Compound & Space group & System & Functional & Remark & Result & experiment \\
\hline
InGaBAlAs$_4$ & Pm, #6 & - & LAK & doubtful: it includes the strain energy of another functional's geometry & formation energy -0.19 eV per atom & - \\
RbCd4P2As & R-3m & +1.5% biaxial strain in the (0001) plane, other dimensions held & DFT (r2SCAN) & - & energy relative to the unstrained cell 4.412 meV/atom; mean in-plane stress, positive in tension 1.745 GPa & - \\
Ba2Pd2Ag & C2/m & - & AM05 & - & volume 25.8 Å³ per atom & - \\
BaPdO$_3$ & P6$_3$mc, #186 & [11-20] axis strained by +2.4%, remaining dimensions unchanged & DFT (r2SCAN) & - & mean distance to the nearest neighbour 2.158 Å; shortest distance from O to its first shell of neighbours 2.009 Å; longest distance from O to its first shell of neighbours 2.024 Å & - \\
Si$_3$C & Pmn2$_1$, #31 & (100) in-plane biaxial strain of -1% & DFT-PBEsol & doubtful & electron-phonon coupling constant λ 0.283; electrons' mean free path at 300 K 12.04 nm & - \\
Sc4HfRu & P4/mmm & - & DFT-PBEsol & - & volume 21.0 Å³ per atom & - \\
Hg$_5$Se$_2$Te$_3$ & I-4m2, #119 & - & DFT-PBEsol & - & formation energy -0.16 eV per atom & - \\
YTi$_2$Ga$_4$ & I4/mmm, #139 & - & DFT (r2SCAN) & - & lattice constant a 6.717 Å; lattice constant c 5.449 Å; density 6.261 g/cm³; mean distance to the nearest neighbour 2.698 Å & a = 6.712, c = 5.484 Å (diffraction) \\
Al$_4$TiGeO$_{10}$ & Amm2, #38 & lattice parameters set to Al$_4$HfTiO$_{10}$ values & MACE-MPA-0 (machine-learned potential) & without LO-TO splitting & highest zone-center phonon frequency 818 cm⁻¹ & - \\
Cs2K2ZnP2 & R-3m & - & SevenNet-0 (machine-learned potential) & - & volume 41.5 Å³ per atom & - \\
HfZrPtS$_6$ & P3m1, #156 & - & rVV10 & - & lowest optical phonon at the zone centre (negative if imaginary) 23.22 cm⁻¹ & - \\
AuH$_4$WNS$_4$ & I-4, #82 & lattice parameters set to AgH$_4$WNS$_4$ values & rVV10 & without LO-TO splitting & highest zone-center phonon frequency 3239 cm⁻¹ & - \\
ScPdAg & Cmcm, #63 & - & HSE12s & - & volume 17.8 Å³ per atom & - \\
HfSn2Te6 & P-3m1 & - & HSE06+D3(BJ) & - & volume 29.5 Å³ per atom & - \\
Ca4N2ClI & R-3m & -1.2% biaxial strain in the (11-20) plane & DFT-PBEsol & - & energy relative to the unstrained cell 2.371 meV/atom; mean in-plane stress, positive in tension -1.596 GPa & - \\
LaYPd$_2$O$_5$ & Pm, #6 & - & DFT-PBEsol & - & mean electron effective mass 1.31 electron masses & - \\
RbKLaYO$_4$ & P2/m, #10 & - & SevenNet-0 (machine-learned potential) & - & bulk modulus 72 GPa & - \\
SrLaIr & Cmcm, #63 & - & vdW-DF & - & density of states within about 0.2 eV of the Fermi level 0.671 states/eV per atom & - \\
PbCd$_2$ZnSe$_4$ & Pm, #6 & (001) in-plane biaxial strain of +1.2% & SevenNet-0 (machine-learned potential) & - & lowest optical phonon at the zone centre (negative if imaginary) 21.08 cm⁻¹ & - \\
Sc$_4$Al$_3$N$_7$ & R3m, #160 & - & hybrid DFT (HSE06) & - & calculated band gap 1.37 eV & - \\
In$_3$AlNSb$_3$ & Amm2, #38 & sheared by +4.5% between the [010] and [001] axes & DFT (r2SCAN) & without LO-TO splitting & highest zone-center phonon frequency 448 cm⁻¹ & - \\
Heusler HfNi$_2$Ga & - & lattice parameters set to TiNi$_2$Ga values & hybrid DFT (HSE06) & doubtful: the cells may be in different spin or electronic states, so their differences needn't come from the stated change & net magnetic moment 0.11 μB per atom & - \\
Na$_3$VS$_2$Se$_2$ & Fmm2, #42 & - & r2SCANh & - & volume 23.2 Å³ per atom & - \\
HfNbSe$_3$Te & P3m1, #156 & - & r2SCAN+rVV10 & - & density of states within about 0.2 eV of the Fermi level 0.497 states/eV per atom & - \\